crystal, symmetry, system, lab value, theory, remark, result
MoWCd2O8, "P2, monoclinic", uniaxially strained by -1.2% along [001], -, DFT (PBEsol), -, cell volume per atom 12 Å3/atom
NbW3CN3, Cm, +3% biaxial strain in the (001) plane, -, DFT (PBE), -, theoretical band gap 0.0 eV
EuPtAlGe2, Imm2, -, -, DFT (r2SCAN), -, magnetization M 1.4 μB/atom
Ti2Pb3C3Sn2, "R3m, rhombohedral", -, -, SevenNet-l3i5 (machine-learned potential), -, formation enthalpy 1.0 eV atom⁻¹
rutile titanium dioxide, "P42/mnm, tetragonal", "ε = -2.4% along [001], all other strain components zero", "unstrained TiO2 (rutile, P42/mnm): electronic permittivity 7.37 (weighted mean over directions), refractive index 2.75 (mean index)", DFT (r2SCAN), -, lowest zone-center optical phonon frequency (negative if imaginary) 118.0 cm^-1; ε∞ (isotropic average) 6.884; static refractive index n(0) averaged over directions 2.624
Ti2ScKO6, "I-42m, tetragonal", -, -, DFT (PBE), doubtful: it includes the strain energy of another functional's geometry, formation enthalpy -2.9 eV atom⁻¹
tavorite LiHFePO5, -, ferromagnetic order, -, DFT (PBE), -, formation enthalpy -1.8 eV atom⁻¹
Ge7Si3, "R3m, rhombohedral", ε_biax = +0.8% in the (10-10) plane, -, DFT (PBE), -, cell length a 4.010 Å; c-axis lattice parameter 49.45 Å; crystal density 4.263 g cm⁻³; mean nearest-neighbor separation 2.441 Å; shortest center-to-vertex distance in the Si coordination polyhedron 2.378 Å; longest Si–X distance (X = first-shell neighbor) 2.460 Å
silicon (Si), -, -, "shear modulus 66.7 GPa (298 K, Voigt-Reuss-Hill average), Young's modulus 169 GPa (diamond, 298 K, in the (111) plane), C11 166 GPa (single crystal, 300 K), C12 63.9 GPa (diamond cubic, single crystal, 300 K, picosecond acoustics phonon imaging), C44 79.6 GPa (cubic, single crystal, 298 K), Poisson's ratio 0.22 (298 K)", GFN1-xTB (tight binding), -, polycrystalline shear modulus in the Voigt-Reuss-Hill approximation 47.09 GPa; Young's modulus (Voigt–Reuss–Hill average) 119.0 GPa; single-crystal elastic constant C11 129.4 GPa; single-crystal elastic constant C12 61.32 GPa; single-crystal elastic constant C44 58.51 GPa; Hill-averaged Poisson ratio 0.264
HfTi3O8, Pm, -2% biaxial strain in the (001) plane, -, PET-OMAD-S (machine-learned potential), -, cell volume per atom 17 Å3/atom
NiCoMn2, "Pmmm, orthorhombic", ε_biax = -1.5% in the (001) plane, -, DFT (PBEsol), -, longest Ni–X distance (X = first-shell neighbor) 2.477 Å; εzz (z normal to the (001) plane) 0.919 %
Sr2F3Cl, "R3m, rhombohedral", -, -, DFT (r2SCAN), doubtful: it includes the strain energy of another functional's geometry, formation enthalpy -3.8 eV atom⁻¹
MoW2HfN4, "P-3m1, trigonal", ε_biax = -1.2% in the (11-20) plane, -, DFT (r2SCAN), -, cell length a 2.866 Å; c-axis lattice parameter 11.45 Å; crystal density 14.08 g cm⁻³; mean nearest-neighbor separation 2.183 Å; shortest center-to-vertex distance in the Mo coordination polyhedron 2.181 Å; longest Mo–X distance (X = first-shell neighbor) 2.184 Å
Ga3AlP4, R3m, at 6 GPa, -, GFN1-xTB (tight binding), -, cell volume per atom 21 Å3/atom
Ba2ZrSnO6, P4/mmm, -, -, DFT (PBE), -, effective mass of electrons 0.30 m₀
In2CdLi, "F-43m, cubic", -, -, DFT-LDA, doubtful, density of states within about 0.2 eV of the Fermi energy 0.462 states/eV per atom; mean Fermi velocity ⟨vF⟩ 10.01 10⁵ m/s
molybdenum ditelluride (MoTe2), -, "nanosheet, uniaxially strained by +6% along a shortest lattice vector, transverse dimensions unchanged", -, DFT (PBE), -, workfunction 4.8 eV
GaY2Sc3N6, "R3, rhombohedral", -, -, PET-OMAD-S (machine-learned potential), -, polycrystalline shear modulus in the Voigt-Reuss-Hill approximation 58.83 GPa; Young's modulus (Voigt–Reuss–Hill average) 155.7 GPa; single-crystal elastic constant C11 219.8 GPa; single-crystal elastic constant C12 159.5 GPa; single-crystal elastic constant C13 87.40 GPa; single-crystal elastic constant C33 224.4 GPa
CrTiCa2O6, "P4/mmm, tetragonal", under 4 GPa pressure, -, DFT (PBE), -, theoretical band gap 0.0 eV
manganese selenide (MnSe), "R-3m, rhombohedral", ε_biax = -2% in the (0001) plane, -, PBEsol+U, -, maximum local spin moment 4.470 Bohr magnetons
In3Sc4N7, "R-3m, rhombohedral", "ordering with R-3m symmetry, 43% of pairs unlike", -, DFT (PBEsol), -, cell volume per atom 12 Å3/atom
cobalt chromate (CoCrO4), -, nanosheet, -, DFT (PBEsol), -, formation enthalpy -1.4 eV atom⁻¹
PbZnSe2, R-3m, -, -, AM05, -, formation enthalpy -0.5 eV atom⁻¹
HfWSi2O8, "Imm2, orthorhombic", -, -, HSE06@PBE, -, theoretical band gap 1.5 eV
K4SbTaO6, P3, -, -, DFT-LDA, doubtful: it includes the strain energy of another functional's geometry, formation enthalpy -2.1 eV atom⁻¹
TiPI, "P3m1, trigonal", -, -, DFT-LDA, -, hole eff. mass (directional harmonic avg.) 0.392 m₀
cubic silver oxide, "Pn-3m, cubic", ε_biax = +1.6% in the (110) plane, unstrained Ag2O (Pn-3m): band gap 1.46 eV, DFT (r2SCAN), -, theoretical band gap 0.2 eV
indium bismuthide (InBi), "P4/nmm, tetragonal", -, -, PBE+D3(BJ), "doubtful: the pseudopotential, basis or grid may have caused an error; without LO-TO splitting", maximum zone-center phonon frequency (no LO-TO splitting) 126 cm^-1
Mg2Pt2TlHgSi2, P3m1, -, -, DFT (PBE), -, theoretical band gap 0.0 eV
BAlAsBi, "P3m1, trigonal", in the BAlAsSb lattice, -, hybrid DFT (HSE06), -, theoretical band gap 0.0 eV
CoPtPd2Ni4, P4mm, -, -, PET-OMat-S (machine-learned potential), -, formation enthalpy 0.0 eV atom⁻¹
Al2AsSb, P-4m2, +1% biaxial strain in the (001) plane, -, revPBE, -, hole eff. mass (directional harmonic avg.) 0.174 m₀; strain energy per atom 1.502 meV/atom; average of the two in-plane principal stresses (tension taken as positive) 0.877 GPa